Calculated properties

We ran GGA-PBEsol on Co4FePtNi12 [P-1] (under uniaxial strain of +2% in the [100] direction) and found that its unit cell dimension a is 4.386 Å, its b is 6.531 Å, its c-axis lattice parameter is 7.376 Å, its crystal density is 10.13 g/cm³, its average distance from each atom to its closest neighbor is 2.424 Å and its min. Ni–1NN distance is 2.401 Å.

We ran r2SCAN meta-GGA on AgSnSb [P3m1] ((0001) biaxial strain, ε = +1%) and found that its unit cell dimension a is 4.230 Å, its c-axis lattice parameter is 4.968 Å, its crystal density is 7.513 g/cm³, its average distance from each atom to its closest neighbor is 2.928 Å, its min. Sn–1NN distance is 2.960 Å and its maximum first-shell bond length around tin is 2.982 Å.

We ran r2SCAN meta-GGA on ordered In0.625Al0.375P0.5Sb0.5 [R3m] ((0001) biaxial strain, ε = +1.6%) and found that its unit cell dimension a is 4.368 Å, its c-axis lattice parameter is 83.71 Å, its crystal density is 4.561 g/cm³, its average distance from each atom to its closest neighbor is 2.571 Å, its min. In–1NN distance is 2.550 Å and its maximum first-shell bond length around indium is 2.838 Å.

When CaAg2Se4 [I41/a] is calculated with r2SCAN meta-GGA, the unit cell dimension a is 7.481 Å, the c-axis lattice parameter is 12.34 Å, the crystal density is 5.501 g/cm³, the average distance from each atom to its closest neighbor is 2.580 Å, the min. Ag–1NN distance is 2.501 Å and the maximum first-shell bond length around silver is 2.532 Å.

We ran r2SCAN meta-GGA on ThCuPO [P4/nmm] and found that its unit cell dimension a is 3.893 Å, its c-axis lattice parameter is 8.305 Å, its crystal density is 9.039 g/cm³, its average distance from each atom to its closest neighbor is 2.392 Å, its min. P–1NN distance is 2.396 Å and its maximum first-shell bond length around phosphorus is 2.396 Å. As measured, it has a = 3.894 Å.

When chalcopyrite CuBSe2 is calculated with HSE06 hybrid DFT, the unit cell dimension a is 5.322 Å, the c-axis lattice parameter is 9.578 Å, the crystal density is 5.688 g/cm³ and the average distance from each atom to its closest neighbor is 2.160 Å.

When ordered Sc0.375Ga0.125Al0.5N [Cm] ((010) biaxial strain, ε = +1%) is calculated with HSE06 hybrid DFT, the unit cell dimension a is 21.25 Å, the b is 3.240 Å, the c-axis lattice parameter is 5.811 Å, the crystal density is 3.663 g/cm³, the average distance from each atom to its closest neighbor is 1.939 Å and the min. Ga–1NN distance is 1.923 Å.

When Sr3Pb3N2Bi2 [P-3m1] (pressure: 4 GPa) is calculated with r2SCAN meta-GGA, the unit cell dimension a is 6.952 Å, the c-axis lattice parameter is 12.33 Å, the crystal density is 8.563 g/cm³, the average distance from each atom to its closest neighbor is 2.647 Å, the min. Sr–1NN distance is 2.482 Å and the maximum first-shell bond length around strontium is 2.530 Å.

We ran r²SCAN+D3(BJ) on ZrSnPtSe6 [R3] (pressure: 1 GPa) and found that its unit cell dimension a is 6.461 Å, its c-axis lattice parameter is 17.99 Å, its crystal density is 6.732 g/cm³, its average distance from each atom to its closest neighbor is 2.566 Å and its ⟨d⟩ from the Zr site to its 6 NNs is 2.703 Å.

We ran r²SCAN+D3(BJ) on HfZrVS6 [P312] and found that its unit cell dimension a is 6.116 Å, its c-axis lattice parameter is 5.755 Å, its crystal density is 4.569 g/cm³ and its average distance from each atom to its closest neighbor is 2.436 Å.

When SnGeBi4Te8 [Cm] (+1.5% uniaxial strain along [010]) is calculated with r²SCAN+D3(BJ), the unit cell dimension a is 28.33 Å, the b is 4.426 Å, the c-axis lattice parameter is 7.526 Å, the crystal density is 7.230 g/cm³, the average distance from each atom to its closest neighbor is 3.023 Å and the min. Bi–1NN distance is 3.044 Å.

When Rb2AgTlF6 [C2/m] (-1% uniaxial strain along [100]) is calculated with HSE06 hybrid DFT, the unit cell dimension a is 10.98 Å, the b is 6.383 Å, the c-axis lattice parameter is 6.502 Å, the crystal density is 5.301 g/cm³, the average distance from each atom to its closest neighbor is 2.328 Å and the min. F–1NN distance is 2.170 Å.